When Ag2CdSnTe4 (I-42m) is calculated with LDA, the energy of formation is -0.02 eV/atom. When ZrMn2O6 (P-31m) (external pressure of 7.5 GPa) is calculated with HSE06 (remark: not the ground state), the largest spin moment on one atom is 2.679 μB. We ran optB88-vdW on Ta2Se (P4/nmm) (+0.8% uniaxial strain along [100]) and found that its density of states within about 0.2 eV of the Fermi level is 0.663 states/eV per atom, its energy relative to the unstrained cell is 0.600 meV/atom and its uniaxial stress, positive in tension is 1.354 GPa. When K4Pb2S2TeSe (Pm) is calculated with LDA (remark: doubtful: it includes the strain energy of another functional's geometry), the energy of mixing from K2PbSSe and K2PbSTe in the P21/m structure is 1.986 meV/atom. When RbRaF6 (Pm-3) is calculated with PBEsol, the volume is 17.3 Å³/atom. We ran r²SCAN on AuCu2VSe4 (P-42m) and found that its volume is 23.4 Å³/atom. We ran r²SCAN on LaAuAl (Imm2) (fixed LaZnAl cell) and found that its mean distance to the nearest neighbour is 2.813 Å and its mean distance from the Au site to its 4 nearest neighbours is 2.782 Å. When SnGe7Si4 (P1) (+1.6% biaxial strain in (001), no Poisson relaxation) is calculated with MACE-MPA-0 (machine-learned potential), the lowest optical phonon at the zone centre (negative if imaginary) is 72.11 cm⁻¹. We ran r2SCAN+SOC on YRh2GeAs (I4mm) and found that its volume is 17.4 Å³/atom. We ran LDA on NaLiAgBi (F-43m) and found that its lowest optical phonon at the zone centre (negative if imaginary) is 94.27 cm⁻¹. We ran HSE06 on Mo2AlSb3 (P-4m2) (fixed Nb2AlSb3 cell) and found that its calculated band gap is 0.00 eV. As measured, LuTaO4 (P2/c) has a volume of 11.92 Å³/atom (diffraction). We ran r²SCAN on LuTaO4 (I4_1/a) and found that its volume is 11.9 Å³/atom.